Li4Cd2SnGeS8 [Pm], at 2 GPa
functional: PBE+D3(BJ)
calculated band gap: 2.28 eV

NaGe₅ [P4̄2₁m, No. 113]
functional: GGA-PBEsol
calculated band gap: 0.00 eV

MgHfHg₆ [P6̄m2, No. 187]
functional: PW91
calculated band gap: 0.00 eV

CuAlTi2O6 [R3], +2.4% biaxial strain in the (0001) plane
functional: WC
calculated band gap: 1.08 eV

skutterudite IrSb₃, uniaxial strain ∥ [111]: +0.8%
functional: r²SCAN
calculated band gap: 0.32 eV

Rb₂HCl [P4/mbm, No. 127]
functional: HSE06@PBE
calculated band gap: 4.29 eV

NaNbO₂ [P6₃/mmc, No. 194]
functional: HSE06@PBE
calculated band gap: 2.10 eV

Pb₆ZnSe₇ [R3̄m, No. 166], uniaxial strain ∥ [0001]: +1.2%
functional: GGA-PBEsol
calculated band gap: 0.00 eV

Sb₂PCl₂I, nanosheet
functional: revPBE+D3(BJ)
calculated band gap: 1.04 eV

In2GaAlO6 [R3]
functional: HSE06@PBE
calculated band gap: 3.47 eV

HfWO₅ [Pm, No. 6]
functional: GGA-PBEsol
calculated band gap: 0.34 eV

HfZrTi₂O₈ [C222, No. 21], under uniaxial strain of +3.6% in the [001] direction, other dimensions fixed
functional: PW91
calculated band gap: 2.12 eV

RbGaCuAs₂ [P4̄m2, No. 115]
functional: MS2
calculated band gap: 0.00 eV

MgCu2O3 [Imm2]
functional: GGA-PBE
calculated band gap: 0.00 eV
experimental value: MgCu2O3 (Pmmn): band gap = 1.0 eV

NaPt₄Sb₂ [R3̄m, No. 166]
functional: r²SCAN
calculated band gap: 0.00 eV

γ-P₃N₅, (001)-plane biaxial strain: -1.2%
functional: PBE0@PBE
calculated band gap: 4.83 eV
experimental value: P3N5 (amorphous): optical gap = 5.1 eV (film, approximate value)